First-principles data

r²SCAN predicts that tetragonal Au₁₂CrPd₃ (P4/mmm) has a ⟨q_Bader⟩(Cr) of 1.04 e, a ⟨q_Bader⟩(Pd) of 0.07 e and a ⟨q_Bader⟩(Au) of -0.10 e. r²SCAN gives Ag6ZnSn (P-1) a Fermi-level density of states of 0.25 per eV per atom. r²SCAN+rVV10 gives monoclinic AgSn₃Te₄ (P2/c) a cell volume per atom of 29 Å^3/atom. r²SCAN gives Na2BeSiO4 (P21/c) a ⟨q_Bader⟩(Na) of 0.88 e, a ⟨q_Bader⟩(Be) of 1.76 e, a ⟨q_Bader⟩(Si) of 3.31 e and a ⟨q_Bader⟩(O) of -1.71 e. r²SCAN predicts that BaSr2Au (R3m) has a cell volume per atom of 48 Å^3/atom. r²SCAN predicts that triclinic Al₂MnSSe₃ (P1) has a magnitude of CQ(S) of 12.0 MHz and a highest ν_NQR(S) of 6.36 MHz. r²SCAN gives antifluorite K2O (Fm-3m) a formation enthalpy of -1.2 eV per atom. Experiment gives it a formation enthalpy of -86 kcal/mol (298 K). r²SCAN shifted to the HSE06 gap predicts that hexagonal Al₁₁LaO₁₉Zn (P6₃mc) has a n⊥c (λ = 589 nm) of 1.75 and a n (E ∥ c, λ = 589 nm) of 1.74. r²SCAN predicts that hexagonal PdTlY (P6̄2m) has an occupation n_4d per Y atom of 1.9, a centre of gravity of the occupied Y 4d states with respect to the Fermi energy of -2.29 eV, an occupation n_4d per Pd atom of 9.3, a centre of gravity of the occupied Pd 4d states with respect to the Fermi energy of -3.19 eV, an occupation n_6s per Tl atom of 1.3 and a centre of gravity of the occupied Tl 6s states with respect to the Fermi energy of -7.01 eV. r²SCAN predicts that CsKHgO2 (I4mm) has a r²SCAN bandgap excluding SOC of 2.48 eV. r²SCAN gives rhombohedral Co₈FeHf₃ (R3m) a normalized volume derivative of the magnetic moment, (V/M)(dM/dV) of 0.96 and an inverse volume compressibility of 185 GPa. r²SCAN predicts that monoclinic lithium dititanate (C2/m) has a minimum Ti–O interatomic distance of 1.74 Å and a minimum Li–O interatomic distance of 1.94 Å. r²SCAN gives orthorhombic GaLa₃Zn (Cmcm) an occupation n_4s per Ga atom of 1.2, a centre of gravity of the occupied Ga 4s states with respect to the Fermi energy of -5.93 eV, an occupation n_4p per Ga atom of 2.1 and a centre of gravity of the occupied Ga 4p states with respect to the Fermi energy of -1.41 eV. r²SCAN+rVV10 gives C10H12BrNO2 (P21) an effective electron mass in the a direction of 3.8 m₀ and an electron effective mass along [010] of 11 m₀. HSE06 gives monoclinic CoNiS₂Sb₂ (P2₁) a calculated single-spin-channel band gap of 1.86 eV. r²SCAN predicts that orthorhombic AgIn₂Mg₂ (Amm2) has a ⟨q_Bader⟩(Mg) of 1.47 e, a ⟨q_Bader⟩(Ag) of -0.99 e and a ⟨q_Bader⟩(In) of -0.97 e. r²SCAN shifted to the HSE06 gap predicts that tetragonal LiO₆RuTe (P4₂nm) has a calculated absorption onset energy minus bandgap of 0.29 eV, an absorption threshold for vertical transitions at α = 10 μm⁻¹ of 2.65 eV, an α_direct at λ = 589 nm of 1.0 per μm and a limiting efficiency of a 0.5-micrometre-thick solar cell based on the direct absorption spectrum of 17.6 %. r²SCAN with spin–orbit coupling predicts that rhombohedral AsCuSSi (R3m) has a spin-orbit-induced spin splitting in the valence band of 3 meV, an α (VB spin splitting) of 0.17 eV Å, a conduction band spin-splitting energy of 1 meV and a CB spin-splitting coefficient α of 0.19 eV Å. r²SCAN+rVV10 predicts that trigonal Mo₂S₂Se₄W (P3m1) has an occupation n_5d per W atom of 4.9, a tungsten 5d band centre (filled states only, valence band top at zero) of -3.93 eV, an occupation n_4d per Mo atom of 5.2, a molybdenum 4d band centre (filled states only, valence band top at zero) of -2.89 eV, an occupation n_4p per Se atom of 4.2 and a selenium 4p band centre (filled states only, valence band top at zero) of -3.41 eV. r²SCAN gives double perovskite La₂O₆RhZn a ⟨q_Bader⟩(La) of 2.16 e, a ⟨q_Bader⟩(Zn) of 1.39 e, a ⟨q_Bader⟩(Rh) of 1.56 e and a ⟨q_Bader⟩(O) of -1.21 e. HSE06 predicts that CsAgAl2Br8 (P-3) has a calculated minimum direct energy gap of 4.59 eV and a calculated SOC-corrected band gap of 4.46 eV. r²SCAN predicts that tetragonal AuTi₂Zn₂ (P4/mbm) has a magnitude of CQ(Zn) of 1.94 MHz and a highest ν_NQR(Zn) of 0.538 MHz. r²SCAN predicts that rhombohedral Hf₅S₈ (R3̄m) has a Fermi-level density of states of 0.31 per eV per atom. r²SCAN gives trigonal Ni₃TiZn₂ (P3̄m1) an occupation n_3d per Ti atom of 3.1, a centre of gravity of the occupied Ti 3d states with respect to the Fermi energy of -2.51 eV, an occupation n_3d per Ni atom of 8.9, a centre of gravity of the occupied Ni 3d states with respect to the Fermi energy of -2.18 eV, an occupation n_3d per Zn atom of 10 and a centre of gravity of the occupied Zn 3d states with respect to the Fermi energy of -7.38 eV. r²SCAN predicts that orthorhombic La₃Si₄Zn₄ (Immm) has a reflectance at a wavelength of 450 nm of 51 %, a reflectance at a wavelength of 550 nm of 50 %, a reflectance at a wavelength of 633 nm of 48 % and a reflectance at a wavelength of 650 nm of 48 %. r²SCAN+rVV10 shifted to the HSE06 gap gives tungstenite (tungsten disulfide) (P6₃/mmc) a n⊥c (λ = 589 nm) of 4.23 and a n (E ∥ c, λ = 589 nm) of 2.98. In experiments on it, the refractive index is 3.75 (at 1550 nm, in the basal plane, spectroscopic ellipsometry) and the refractive index is 2.44 (layered, uniaxial, at 1550 nm, along c, spectroscopic ellipsometry). r²SCAN+rVV10 gives Bi4InSe7 (P-3m1) an average QTAIM atomic volume of Bi of 24.5 Å3, an average QTAIM atomic volume of In of 20.0 Å3 and an average QTAIM atomic volume of Se of 31.7 Å3. r²SCAN predicts that Na2BaSi4 (Ima2) has an elastic constant C44 of 19.1 GPa, an elastic constant C55 of 15.5 GPa and an elastic constant C66 of 20.7 GPa. r²SCAN+rVV10 gives triclinic C₁₈H₂₀CuN₂O₄ (P1̄) a magnitude of CQ(Cu) of 19.4 MHz and a highest ν_NQR(Cu) of 11.2 MHz. r²SCAN gives tetragonal BaGeIrMg₂ (P4/mmm) a cell volume per atom of 25 Å^3/atom. r²SCAN+U gives triclinic MgV₄O₁₀·4H₂O (P1̄) an effective electron mass along a direction 3° from [010] of 4.2 m₀, an electron mass in a direction 12° away from the perpendicular to the b–c plane of 11 m₀ and an electron effective mass me* at 11° from the (001) normal of 44 m₀. r²SCAN predicts that tetragonal AuGa₅La (P4/mmm) has a free-carrier plasma energy without interband screening of 5.40 eV, a minimum Drude plasma frequency over polarization directions of 4.14 eV, a lowest-energy plasmon of 13.63 eV, a −ε1/ε2 at 633 nm of 0.34, a fraction of incident sunlight absorbed by an opaque specimen of 30 % and a visible light transmittance of a 10 nm film of 16 %.